First-principles data

compound & space group & theory & remark & result & measured \\
\hline
SrLaPt₂ & Amm2 & r²SCAN & - & principal EFG component Vzz at the Sr site 0.63 ×10²¹ V/m²; EFG asymmetry parameter η at the Sr site 0.83; modulus of the strontium nuclear quadrupole coupling e²Qq/h 4.66 MHz; frequency of the uppermost Sr NQR line 0.732 MHz; principal EFG component Vzz at the La site 2.78 ×10²¹ V/m²; EFG asymmetry parameter η at the La site 0.94 & - \\
HfPoS & P3m1 & r²SCAN+rVV10 & - & avg. Bader charge (Hf) 1.92 e; avg. Bader charge (Po) -0.71 e; avg. Bader charge (S) -1.21 e & - \\
SrLaIn₆ & Pmm2 & r²SCAN & - & 400–700 nm absorption cross section per volume of a sphere in water in the small-particle limit 13 μm²/μm³; 700–1350 nm absorption cross section per volume of a sphere in water in the small-particle limit 3.5 μm²/μm³ & - \\
Y₃Mg₃Zn₂Ga & P6̄2m & r²SCAN & - & stiffness matrix element C11 91.9 GPa; stiffness matrix element C12 29.2 GPa; stiffness matrix element C13 55.4 GPa; stiffness matrix element C33 74.4 GPa; stiffness matrix element C44 58.7 GPa & - \\
Ba₂Mo₃O₁₀ & C2/m & r²SCAN+U & - & electron effective mass in a direction tilted 4 degrees from the c axis 3.0 m_e; me*[010] 5.0 m_e; me* at 4° from the (100) plane normal 12 m_e & - \\
CaMg₂Pd₂Ge₂ & R3̄m & r²SCAN & - & imaginary part of the dielectric constant due to interband transitions at 3 eV 13; imaginary part of the dielectric constant due to interband transitions at 5 eV 6.5 & - \\
C₄H₆AgF₆N₂Sb & P2₁/c & r²SCAN+rVV10 & - & average volume per atom 12.0 Å^3/atom & volume = 12.90 Å³/atom (100 K, diffraction) \\
Tl₂CdMnF₆ & Fm3̄m & r²SCAN+U & - & theoretical band gap 2.45 eV & - \\
Ba4Se3S & Pmmm & r²SCAN+rVV10 & - & me* 0.43 m_e & - \\
LiPrSn & P6₃mc & r²SCAN & - & N(EF) with SOC 0.19 per eV per atom & - \\
VMoB₂ & Amm2 & r²SCAN & metallic, and in good metals electrons carry most of the heat & B/G 1.37; longitudinal sound velocity 9.15 km/s; shear wave velocity 5.57 km/s; mean sound velocity vm 6.15 km/s; ΘD 860 K; glass limit of κ_lat 2.5 W/mK & - \\
Ca₂PtSn₂ & C2/m & r²SCAN & - & average interband dielectric loss factor ε″ over the 800–2500 nm band 18 & - \\
LaZn₃P₃ & P6₃/m & r²SCAN & - & modulus of the zinc nuclear quadrupole coupling e²Qq/h 34.8 MHz; frequency of the uppermost Zn NQR line 10.4 MHz; principal EFG component Vzz at the P site -2.63 ×10²¹ V/m²; EFG asymmetry parameter η at the P site 0.83 & - \\
TeSeF & P1̄ & r²SCAN+rVV10 & - & reflectivity at 450 nm 39 %; reflectivity at 550 nm 40 %; reflectivity at 633 nm 40 %; reflectivity at 650 nm 41 % & - \\
SrPdGa & P2₁/c & r²SCAN & - & imaginary part of the dielectric constant due to interband transitions at 0.5 eV 72; imaginary part of the dielectric constant due to interband transitions at 0.75 eV 54; imaginary part of the dielectric constant due to interband transitions at 1 eV 35; imaginary part of the dielectric constant due to interband transitions at 1.25 eV 23; imaginary part of the dielectric constant due to interband transitions at 1.5 eV 21; imaginary part of the dielectric constant due to interband transitions at 2 eV 14 & - \\
Fr₂RbZrOF₅ & I4mm & HSE & - & theoretical Eg^dir 5.99 eV; theoretical Eg (with SOC) 5.93 eV; theoretical direct gap Eg,dir with spin-orbit coupling included 5.95 eV & - \\
Sr2MgAg3Ga4 & P-4m2 & r²SCAN & - & plasma energy ħω_p 5.38 eV; rms band velocity at the Fermi level 7.00 ×10⁵ m/s; bulk resistivity × electron mean free path 12.3 ×10⁻¹⁶ Ω m²; minimum plasma frequency 4.33 eV; ωp,max 5.84 eV; figure of merit ρλ along the optimal transport axis 10.2 ×10⁻¹⁶ Ω m² & - \\
YCo₃B₂ & P6/mmm & r²SCAN & - & real permittivity ε′ at 633 nm -1.1; imaginary part of the dielectric function at 633 nm 20 & - \\
Ba₂Ca₂As₂O & I4/mmm & r²SCAN+rVV10 shifted to the HSE06 gap & - & real part of the refractive index at 589 nm with the electric field perpendicular to c 2.94; index of refraction for c-polarized light (589 nm) 2.93 & - \\
ZrMn6GaSn5 & P-6m2 & r²SCAN & - & gallium 4p occupation number per atom 2.6; normalized first moment of the occupied Ga 4p projected density of states about EF -3.03 eV; tin 5s occupation number per atom 1.5; normalized first moment of the occupied Sn 5s projected density of states about EF -7.65 eV; tin 5p occupation number per atom 3.0; normalized first moment of the occupied Sn 5p projected density of states about EF -3.36 eV & - \\
Ba2NiPt3Sb4 & P-4m2 & r²SCAN & - & avg. Bader charge (Ba) 1.30 e; avg. Bader charge (Ni) -0.14 e; avg. Bader charge (Pt) -1.05 e; avg. Bader charge (Sb) 0.17 e & - \\
Na₂Mn(SO₄)₂·2H₂O & P2₁/c & r²SCAN+U shifted to the HSE06 gap & - & refractive index (589 nm, 27° from c) 1.57; refractive index at 589 nm for light polarized along b 1.58; refractive index at 589 nm for light polarized at 43° to a 1.60 & refractive index = 1.553 (at 589 nm, greatest principal value) \\
LuAg₂ & I4/mmm & r²SCAN & - & imaginary part of the dielectric constant due to interband transitions at 0.5 eV 14; imaginary part of the dielectric constant due to interband transitions at 0.75 eV 11; imaginary part of the dielectric constant due to interband transitions at 1 eV 11; imaginary part of the dielectric constant due to interband transitions at 1.25 eV 20; imaginary part of the dielectric constant due to interband transitions at 1.5 eV 17; imaginary part of the dielectric constant due to interband transitions at 2 eV 12 & - \\
NbRh₄Zn₃ & P4/mmm & r²SCAN & - & theoretical band gap 0.00 eV & - \\